Formula, Space group, System, Theory, Result, experimental value
InGaAlAs3, P3m1, "(11-20) surface, 8.2 Å film", DFT-PBEsol, electron affinity (EA) 4.07 eV, -
HfZr2SnS8, Cm, "two-dimensional (2D) nanosheet, 1 layer", PET-OMat-S+D3(BJ) (machine-learned potential), energy of cleavage 0.38 J m⁻², -
LaTeF, P4/nmm, "(100) surface, 8.5 Å film", DFT-PBEsol, ionisation energy 4.96 eV, -
cubic AlN, F-43m, -, PET-MAD-S 1.6 (machine-learned potential), volume 10.4 Å³/atom, AlN (P63mc): volume = 10.43 Å³/atom (diffraction)